EAM (force field) predicts that Co2FeCu7 (Pm, monoclinic) has a Hill-averaged shear modulus G_H of 49.74 GPa, a Young's modulus (Voigt–Reuss–Hill average) of 133.1 GPa, a maximum zone-centre phonon frequency ω_max of the modelled cell of 289.2 cm^-1, an isotropic Poisson ratio (VRH) of 0.338, a speed of sound (longitudinal, polycrystalline) of 4.806 km s⁻¹ and a transverse wave speed c_T in a polycrystalline solid of 2.379 km s⁻¹.

MACE-MPA-0 (machine-learned potential) gives Nb10MnRe (I4/mmm, tetragonal) a Hill-averaged shear modulus G_H of 39.62 GPa, a Young's modulus (Voigt–Reuss–Hill average) of 111.5 GPa, a maximum zone-centre phonon frequency ω_max of the modelled cell of 239.3 cm^-1, a mixing energy relative to Nb5Mn and Nb5Re in the P4/mmm structure of -2.234 meV/atom, an isotropic Poisson ratio (VRH) of 0.407 and a speed of sound (longitudinal, polycrystalline) of 5.209 km s⁻¹.

PET-MAD-S 1.6 (machine-learned potential) gives Sc3HfZr2Ir6 (C2/m) a Hill-averaged shear modulus G_H of 56.60 GPa, a Young's modulus (Voigt–Reuss–Hill average) of 152.2 GPa, a maximum zone-centre phonon frequency ω_max of the modelled cell of 255.5 cm^-1, a mixing energy relative to ScHfIr2 and ScZrIr2 in the Cmmm structure of -0.202 meV/atom, an isotropic Poisson ratio (VRH) of 0.344 and a speed of sound (longitudinal, polycrystalline) of 4.246 km s⁻¹.

MACE-MPA-0 (machine-learned potential) gives Hg4S2SeTe (I-42m, tetragonal) a Hill-averaged shear modulus G_H of 12.57 GPa, a Young's modulus (Voigt–Reuss–Hill average) of 34.20 GPa, a C11 of 49.37 GPa, a C12 of 35.49 GPa, a C13 of 36.23 GPa and a C33 of 53.53 GPa.

PET-MAD-S 1.6 (machine-learned potential) gives ZnInF6 (R-3, rhombohedral) a Hill-averaged shear modulus G_H of 24.22 GPa, a Young's modulus (Voigt–Reuss–Hill average) of 56.40 GPa, a C11 of 53.11 GPa, a C12 of -3.10 GPa, a C13 of 25.59 GPa and a C33 of 76.62 GPa.

r2SCAN meta-GGA gives thortveitite (scandium disilicate) (C2/m, monoclinic) a Hill-averaged shear modulus G_H of 78.22 GPa, a Young's modulus (Voigt–Reuss–Hill average) of 203.8 GPa, an isotropic Poisson ratio (VRH) of 0.303, a speed of sound (longitudinal, polycrystalline) of 9.063 km s⁻¹, a transverse wave speed c_T in a polycrystalline solid of 4.819 km s⁻¹ and an elastic Debye temperature θ_D of 708.9 K. Experiment gives it a Young's modulus of 229 GPa (beta (type C), ceramic, 300 K, nanoindentation).

r2SCAN meta-GGA predicts that MgCdSe2 (Cm) has a Hill-averaged shear modulus G_H of 16.04 GPa, a Young's modulus (Voigt–Reuss–Hill average) of 43.56 GPa, a maximum zone-centre phonon frequency ω_max of the modelled cell of 292.9 cm^-1, a mixing energy relative to CdSe and MgSe in the P63mc structure of 3.028 meV/atom, an isotropic Poisson ratio (VRH) of 0.357 and a speed of sound (longitudinal, polycrystalline) of 4.035 km s⁻¹.

PET-OMAD-S (machine-learned potential) predicts that Ta3C2 (R-3c, rhombohedral) has a Hill-averaged shear modulus G_H of 157.3 GPa, a Young's modulus (Voigt–Reuss–Hill average) of 395.5 GPa, a C11 of 469.6 GPa, a C12 of 155.2 GPa, a C13 of 183.2 GPa and a C33 of 461.7 GPa.